Simulation summary

Crystal  Symmetry  System  Functional  Average volume per atom [Å³/atom]  lab value
ordered Ge$_{0.25}$Si$_{0.75}$O$_{2}$  Immm  -  WC  8.3  -
w-boron nitride  -  -1% uniaxial strain along [1-100]  PET-OMAD-S (machine-learned potential)  5.8  unstrained BN (F-43m): volume 5.91 Å³/atom (diffraction)
hafnium tantalum carbide (Hf$_{6}$TaC$_{7}$)  R$\bar{3}$m  -  PBEsol  12.1  -
tin molybdenum sulfide (SnMoS$_{4}$)  P2$_{1}$/m  -1.5% biaxial strain in the (001) plane  PBE+D3(BJ)  19.5  -
PbCdS2  I4/mcm  -  MACE-MPA-0 (machine-learned potential)  23.1  -
ordered Ta$_{1.5}$Nb$_{0.5}$O$_{5}$  Pmm2  +0.5% biaxial strain in the (001) plane  PBE  12.8  -
Li$_{4}$CuAsF$_{3}$  P6/mmm  at 1.5 GPa  MACE-MPA-0 (machine-learned potential)  13.5  -
YNbO4  Cmmm  at 1.5 GPa  PBE  13.4  YNbO4 (C2/c) at ambient pressure: volume 12.36 Å³/atom (diffraction)
tungsten molybdenum nitride (WMo$_{2}$N$_{3}$)  C2/m  +2% biaxial strain in the (001) plane  PET-MAD-S 1.6 (machine-learned potential)  10.2  -
Na$_{2}$SrGeI$_{6}$  P4/mmm  at 1.5 GPa  PET-OMat-S (machine-learned potential)  44.1  -
Y$_{2}$HfGeO$_{7}$  Cm  +1.6% uniaxial strain along [010]  PBE  15.5  -
L12 LaPb3  Pm-3m  -  PBE  30.8  volume 29.52 Å³/atom (diffraction)